DFT results

Al2PSb (11-20) surface [R3m], 12.4 Å thick layer by PBE+D3 -> EA 4.2 eV
TaNb5P6 [Imm2], (010) surface, 10.0 Å film by PBE -> density of states within about 0.2 eV of the Fermi energy 0.533 states/eV per atom
TiTaSi2 (010) surface [Immm], 6.8 Å thick layer by PBE -> density of states within about 0.2 eV of the Fermi energy 0.831 states/eV per atom
AsSbSTe2 [R3m] by PBE+D3(BJ) -> calculated electronic band gap 0.3 eV
Nb2AsP (010) surface [Imm2], 10.1 Å thick layer by PBE -> calculated electronic band gap 0.0 eV
BiSb3S4Te2, 2D sheet by PBE (remark: doubtful) -> VBM depth below vacuum 6.0 eV
MgZn2O3 [P63mc], substitutional Mn impurity at the Zn site (Mn_Zn) (site 2 of 2), 1 out of 12 by PBE -> total spin magnetic moment of the cell 4.999 μ_B, largest atomic spin magnetic moment 4.340 μ_B
HfCoNiSi2 (100) surface [I-4m2], 7.5 Å thick layer by RPBE -> density of states within about 0.2 eV of the Fermi energy 0.788 states/eV per atom
TaNbC2 [P-6m2], neutral Nb vacancy (V_Nb), 32-atom supercell by LDA (remark: doubtful) -> density of states within about 0.4 eV of the Fermi energy 0.358 states/eV per atom
ZrSiC2 [R3m] by PBEsol -> unit-cell parameter a 3.291 Å, c-axis lattice parameter 67.27 Å
LaRu3Si2 [P6/mmm], substitutional Zr impurity at the La site (Zr_La), 1 out of 9 by PBEsol (remark: doubtful: the cells may differ in a second way, such as a distortion that only some of them made, so their differences needn't come from the stated change) -> density of states within about 0.4 eV of the Fermi energy 0.767 states/eV per atom
Sc2AlN3 [C2/m] by PBEsol -> mean separation ⟨d⟩ between aluminum and its 6 closest neighbors 2.156 Å
LaYTaNbO8 [C2] by PBE -> effective mass of electrons 2.32 m₀
Al2NP [P3m1], substitutional Cd impurity at the Al site (Cd_Al) (4-fold site), biaxially strained by -2% in the ordered crystal's own (0001) plane, 1 out of 18 by PBEsol -> unit-cell parameter a 3.390 Å, c-axis lattice parameter 5.912 Å, average distance from the impurity site to its closest neighbour 2.182 Å, lattice volume change on a per-atom basis 1.590 %
VFeB2 [Amm2] by PBE -> unit-cell parameter a 2.941 Å, lattice constant b 3.005 Å, c-axis lattice parameter 7.801 Å
CdPb3O4 [P4mm] by LDA -> harmonic average of the effective mass of holes over crystal directions 0.852 m₀
alpha-tellurium(IV) oxide [P41212], neutral F in an interstitial position (F_i), 24-atom supercell by PBEsol (remark: doubtful: the moment doesn't fit the electron count, so bands are partly filled on this k-mesh) -> calculated maximum bandgap in the neighbourhood of the Fermi energy 1.737 eV, calculated occupied-unoccupied gap 0.000 eV; vs lab value: undoped TeO2 (α, P41212): optical gap = 3.75 eV
Pb4Se3S, 2D sheet by PBE (remark: doubtful: the cell and its end members may not have kept one structure) -> mixing energy relative to isostructural PbSe and PbS sheets 6.765 meV per atom
CdMgO2 [R-3m], (10-10) surface, 4.5 Å film by r²SCAN -> EA 4.5 eV
ZrO2 [C2/m], neutral O vacancy (site 4 of 4), 36-atom cell, O-rich by PBE (remark: doubtful: it includes the strain energy of another functional's geometry) -> defect formation energy 6.2 eV
TiMoAl6 [P4/mmm], substitutional W impurity at the Ti site (W_Ti), -1.2% biaxial strain in the (001) plane, 1/4 doping by r²SCAN -> density of states within about 0.4 eV of the Fermi energy 0.285 states/eV per atom
In2SeS [P3m1], substitutional Cd impurity at the In site (Cd_In) (site 3 of 4), 1 out of 16 by PBE+D3(BJ) (remark: doubtful: the moment doesn't fit the electron count, so bands are partly filled on this k-mesh) -> total spin magnetic moment of the cell 0.555 μ_B, largest atomic spin magnetic moment 0.030 μ_B
GeSi2 [C2/m] by AM05 (remark: doubtful: it includes the strain energy of another functional's geometry) -> enthalpy of formation 0.0 eV atom⁻¹
VCr2O6 (001) surface [P42/mnm], 12.8 Å thick layer by PBEsol -> magnetic moment 0.6 Bohr magnetons per atom
Heusler LaCu2In (110) surface, 7.2 Å thick layer by PBE+D4 -> calculated electronic band gap 0.0 eV
zinc blende aluminium arsenide [F-43m] by PBE -> highest phonon frequency at q = 0 for the cell used in the calculation 378.6 cm^-1
c-elemental silicon by SevenNet-0 (machine-learned potential) -> average volume per atom 20 Å³/atom; vs lab value: volume = 20.02 Å³/atom (298 K, diffraction)
Sc2GaBAl4N8 [I-4m2] by PET-OMat-S (machine-learned potential) (remark: doubtful: the cell and its end members may not have kept one structure) -> enthalpy of mixing ΔH_mix from the P-42m end members ScGaAl2N4 and ScBAl2N4 35.27 meV per atom
Al2InGa3Sb6 [Cm] by r²SCAN -> unit-cell parameter a 7.612 Å, lattice constant b 13.19 Å, c-axis lattice parameter 7.621 Å
Ruddlesden-Popper barium orthoplumbate (001) surface [I4/mmm], 6.6 Å thick layer by PBEsol -> calculated electronic band gap 1.6 eV; vs lab value: bulk Ba2PbO4 (tetragonal, I4/mmm): band gap = 1.7 eV (powder)
HfPtS2Te2 [Pm], Cl substituting for S (next to 1 Hf and 2 Pt), 1 in 8 by rev-vdW-DF2 -> unit-cell parameter a 6.175 Å, lattice constant b 3.753 Å, c-axis lattice parameter 6.351 Å, ⟨d_NN⟩ (dopant site, 3-fold coordination) 2.818 Å, lattice volume change on a per-atom basis 2.168 %
BiSbTe3, 2D sheet by HSE06 -> calculated maximum bandgap in the neighbourhood of the Fermi energy 1.169 eV, calculated occupied-unoccupied gap 1.169 eV